Re2Se3Te (space group P3m1) by PBE+D3(BJ) => V/N 20.2 Å³/atom
Al3AgSn (space group #8) by DFT-PBE => V/N 19.6 Å³/atom
K2FCl (space group #123) by DFT-PBEsol => V/N 25.6 Å³/atom
Rb2GeSe3 (space group #12), +1.5% biaxial strain in the (001) plane by DFT-PBEsol => V/N 34.6 Å³/atom; vs measured: unstrained Rb2GeSe3 (C2/m): volume 33.99 Å³/atom (diffraction)
ZnNTe3 (space group C2/m) by DFT (LDA) => V/N 23.5 Å³/atom
bulk Janus 3R-MoSSe by DFT (LDA) => V/N 18.1 Å³/atom
Sc2SbFeO6 (space group #8) by PET-OMat-S (machine-learned potential) => V/N 16.6 Å³/atom
ordered ZnGe0.5Si0.5N2 (space group #4), -0.5% biaxial strain in the (001) plane by PET-MAD-S 1.6 (machine-learned potential) => V/N 10.7 Å³/atom
Nb3CrC2 (space group #8) by PET-OMat-S (machine-learned potential) => V/N 13.3 Å³/atom
ordered SnGe0.5Si1.5N4 (space group #6), +1% biaxial strain in the (001) plane by PET-OMAD-S (machine-learned potential) => V/N 12.8 Å³/atom
ordered Cs0.5K0.5Cl (space group #166), +0.5% biaxial strain in the (0001) plane by SevenNet-0+D3(BJ) (machine-learned potential) => V/N 36.5 Å³/atom
RbCa4AsO3 (space group #187), +0.8% uniaxial strain along [0001] by DFT-r2SCAN => V/N 24.6 Å³/atom